DFT results

According to HSE, the (10-10) face of PtCoF$_6$ (space group R-3) (4.3 Å thin film) has a largest spin moment on one atom of 3.232 μB. At the HISS level, a $\mathrm{As_{O}}$ center (site 2 of 2) in BeH$_2$O$_2$ (space group P2$_1$2$_1$2$_1$) (1 out of 16) (remark: doubtful: the result may have an error that comes from the set-up or the analysis) shows a largest spin moment on one atom of 0.092 μB. At the r²SCAN level, a $\mathrm{P_{S}}$ center in AcCsS$_2$ (space group R-3m) (1 out of 14) (remark: doubtful) shows a largest spin moment on one atom of 0.663 μB. According to GGA-PBEsol, the (11-20) face of Cd$_2$Ho (space group P6/mmm) (4.9 Å thin film) has a largest spin moment on one atom of 3.450 μB. According to GGA-PBEsol, CrLi$_5$Cl$_8$ (space group Cmmm) has a largest spin moment on one atom of 2.701 μB. According to r²SCAN, the (110) surface of BaMnAs2O8 (space group C2/m) (8.9 Å film) (remark: not the ground state) has a largest spin moment on one atom of 2.252 μB. At the DFT-LDA level, the (11-20) face of InZnMoF$_6$ (space group P312) (11.0 Å thin film) shows a largest spin moment on one atom of 2.528 μB. According to GGA-PBEsol, VTl$_2$Cl$_3$F$_3$ (space group Fmm2) has a largest spin moment on one atom of 0.923 μB. At the GGA-PBEsol level, the (010) face of CoZr$_2$S$_4$ (space group Cm) (5.4 Å thin film) shows a largest spin moment on one atom of 1.624 μB. Experimentally, Mn7LaO12 (C2/m) has an ordered moment of 3.86 μB (for Mn, the largest, on the A-site manganese, at 1.5 K, by neutron diffraction, on a powder). According to HSE12, cubic Mn$_7$LaO$_{12}$ has a largest spin moment on one atom of 3.740 μB. At the BLYP level, a (110)-cut slab of MnSc$_2$Mg$_2$S$_6$ (approximately 10 Å thick, indexed in the unit cell of the ordered structure) shows a largest spin moment on one atom of 4.354 μB. According to MGGAC, CrTlC$_2$O$_6$ (space group R-3) has a largest spin moment on one atom of 2.867 μB. According to DFT-LDA, a neutral H vacancy (site 4 of 4) in ZnN2H4Te (space group P21) (32-atom cell) (remark: doubtful: differences from other cells or methods may come from unequal k-meshes, smearings or other settings) has a largest spin moment on one atom of 0.586 μB. At the TASK level, NiMnS$_2$O$_8$ (space group P-3m1) shows a largest spin moment on one atom of 4.700 μB. According to OFR2, americium oxychloride (space group P4/nmm) has a largest spin moment on one atom of 5.991 μB. At the r2SCAN+D3(BJ) level, a neutral vanadium antisite on the Nb site (site 2 of 2) in VWNb$_2$S$_8$ (space group Pmm2) (simulation box of 24 atoms) shows a largest spin moment on one atom of 1.341 μB.